First-principles data

NaSr2LaTi4O12 [P-42m], (001)-plane biaxial strain: +1.6% by PET-OMat-S (machine-learned potential) → energy relative to the unstrained cell 5.487 meV/atom, mean in-plane stress, positive in tension 4.481 GPa
Au2Ga2SSe3 [P3m1] by DFT-HSE06 → calculated band gap 0.00 eV
Sc4InN5 [R-3m], (0001)-plane biaxial strain: +0.75% by DFT-PBEsol → energy relative to the unstrained cell 1.767 meV/atom, mean in-plane stress, positive in tension 3.470 GPa
Rb2LiMoF6 [Fm-3m] by HSE06@PBE → calculated band gap 4.23 eV
Ga2Al3P3As2 [Cm], -4.5% biaxial strain in the (100) plane by DFT (LDA) → mean electron mass 0.33 electron masses
Ba2PtAuAs2 [P-6m2], (11-20)-plane biaxial strain: +0.75% by PET-MAD-S 1.6 (machine-learned potential) → energy relative to the unstrained cell 0.910 meV/atom, mean in-plane stress, positive in tension 0.710 GPa
MgPbSSe [R3m], -2.4% biaxial strain in the (11-20) plane by DFT (LDA) → hole mass (harmonic mean over directions) 0.248 m_e, energy relative to the unstrained cell 10.12 meV/atom, mean in-plane stress, positive in tension -3.080 GPa
TiSn3S4Se4 [C2/m], -1.2% strain applied along the [001] axis by r²SCAN+rVV10 → calculated smallest direct gap 0.447 eV
GeSi4C5 [P3m1] by GFN1-xTB (tight binding) → bulk modulus 197 GPa
Ga3SbSeTe5 [Cm] by PET-OMat-S (machine-learned potential) → volume 31.6 Å³ per atom
Ca4Al6O13 [I-43m], (001)-plane biaxial strain: -2% by rigid-ion Morse (force field) → energy relative to the unstrained cell 3.481 meV/atom, mean in-plane stress, positive in tension -1.930 GPa
wurtzite ZnS [P63mc] by AM05 → volume 19.4 Å³ per atom [experiment: volume = 19.81 Å³/atom (diffraction)]